At the r2SCAN+rVV10 level, Al₂GeSe (110) (I4̄2d) shows an EA (semi-local DFT) of 3.84 eV and an ionisation energy I at the semilocal level of 5.27 eV.
According to r2SCAN, TbOs₂Si₂ (I4/mmm) has a heat of formation of -0.79 eV atom⁻¹.
At the PBEsol level, LuFe₆Sn₆ (P6/mmm) shows a B0 of 123 GPa.
According to r2SCAN+U+rVV10, CuFeO3 (R-3) has a mean atomic volume of 9.7 A^3/atom.
At the r2SCAN+rVV10 level, BaRhAs (P6₃/mmc) shows a modulus of rigidity of 23 GPa and a Young's modulus (Y) of 63 GPa.
According to HSE06, CuMg3O4 (Pm-3m) has a theoretical energy gap of 0.87 eV.
At the HSE06 level, LiCd₂InTe₄ (I4̄2m) shows a theoretical minimum vertical gap between the valence and conduction bands of 1.97 eV and a theoretical Eg^SOC of 1.67 eV.
At the r2SCAN level, AcIr₂Ga₂ (P4/nmm) shows an area fraction of {001} facets in the Wulff shape of 2.1 %.
At the r2SCAN level, Co₅O₈ (100) (F4̄3m) shows an E_vac − EF of 5.69 eV.
According to r2SCAN+rVV10, Cu₂HfGa (P6₃/mmc) has a B0 of 153 GPa.
At the G0W0 from r2SCAN level, GeAsSe (Pnna) (start: r²SCAN) shows a smallest direct quasiparticle gap from G0W0 on top of r2SCAN of 2.66 eV and an energy difference between the lowest direct and fundamental quasiparticle gaps (G₀W₀, r²SCAN starting point) of 0.11 eV.
At the r2SCAN level, Zr6Ga2C (P21/c) shows a mean atomic volume of 19.8 A^3/atom.
At the r2SCAN level, Ca3Zn2P4 (C2/m) shows a ΔE for the lowest-energy site swap of two unlike atoms of 2.59 eV.
According to r2SCAN, MnFeAl₂ (012) (Pmmm) has a specific surface energy of 1.84 J/m^2.
According to PBEsol, Ca₂NiGe₂ (C2/m) has a mean atomic volume of 20.1 A^3/atom.
According to r2SCAN, Mn₅Ge₃ (P6₃/mcm) has a theoretical energy gap of 0.00 eV. When Mn5Ge3 (P63/mcm) is measured, the band gap is 0 eV (metallic, no gap).
At the r2SCAN level, LuCoB₄ (121) (Pbam) (spin polarisation off) shows a specific surface energy of 2.65 J/m^2.
According to G0W0 from r2SCAN (with r2SCAN's spin-orbit coupling added), HfSnO4 (Cmmm) has a theoretical smallest direct gap from G0W0 with spin-orbit coupling of 4.66 eV and a theoretical Eg,dir − Eg (G0W0+SOC) of 0.00 eV.
At the HSE06+D3 level, Pb₂₃CdO₂₄ (Amm2) shows a mean atomic volume of 19.1 A^3/atom.
According to r2SCAN+rVV10, ZrTiPd (113) (Amm2) has a specific surface energy of 2.06 J/m^2.
At the r2SCAN+rVV10 level, K₅ScO₄ (Pmmn) shows a modulus of rigidity of 9 GPa and a Young's modulus (Y) of 25 GPa.
According to r2SCAN, NbCo₅ (F4̄3m) has a maximum on-site magnetic moment of 1.81 μ_B, a magnetisation μ0M of 1.23 T, a magnitude of the spin polarization at the Fermi level of 51 % and an energy of the lowest non-ferromagnetic order relative to the ferromagnetic state of 73 meV per magnetic atom.
At the r2SCAN+rVV10, against HSE06's band edges level, aluminum at an interstitial site (Alᵢ) in In₃GaSb₄ (P4̄3m) shows a distance of the deepest charge transition level from the closer band edge of 0.01 eV.
According to r2SCAN, intrinsic part, bands filled at 300 K, OsSi₂ (Cmce) has a r2SCAN SHC of 4 ħ/e S/cm and a σSH (r2SCAN, spin ∥ spin current) of 2 ħ/e S/cm.
According to RPBE, AgAs₂ (010) (C2/c) (remark: relaxed again to a volume 8% larger than its try's) has a ΔE_COOH* (RPBE) of -0.10 eV, a ΔE_HCOO* (RPBE) of -0.22 eV and an E_ads(COOH) − E_ads(HCOO) (RPBE) of 0.122 eV.
At the r2SCAN level, Sr₃Ni₇N₄ (001) (Immm) shows a specific surface energy of 0.94 J/m^2.
At the r2SCAN level, Ti₆O (P3̄1m) shows a D_calc of 4.72 g cm⁻³, an E_coh of 5.30 eV atom⁻¹ and a DOS(EF) of 0.624 per eV per atom.
At the r2SCAN level, Ba₂CuS₃ (012) (Pnma) shows an E_vac − EF of 4.28 eV.
At the G0W0 from r2SCAN (with r2SCAN's spin-orbit coupling added) level, AgZnInTe₃ (Cm) shows a theoretical smallest direct gap from G0W0 with spin-orbit coupling of 0.99 eV and a theoretical Eg,dir − Eg (G0W0+SOC) of 0.00 eV.
According to r2SCAN+rVV10, Na₂Sn(OH)₆ (P3̄) has a magnetization M of 0.00 μ_B/atom.
According to r2SCAN, ZnO (F4̄3m) has a mean atomic volume of 11.8 A^3/atom. In experiments on ZnO (P63mc), the volume is 11.90 Å³/atom (298 K, diffraction).
At the the study of a defect (r2SCAN, against HSE06's band edges, with one trapped carrier's self-interaction removed) level, In on V's site in Zn4V2O9 (P21) shows an E_form (mid-gap Fermi level, growth conditions favoring the defect) of 2.43 eV.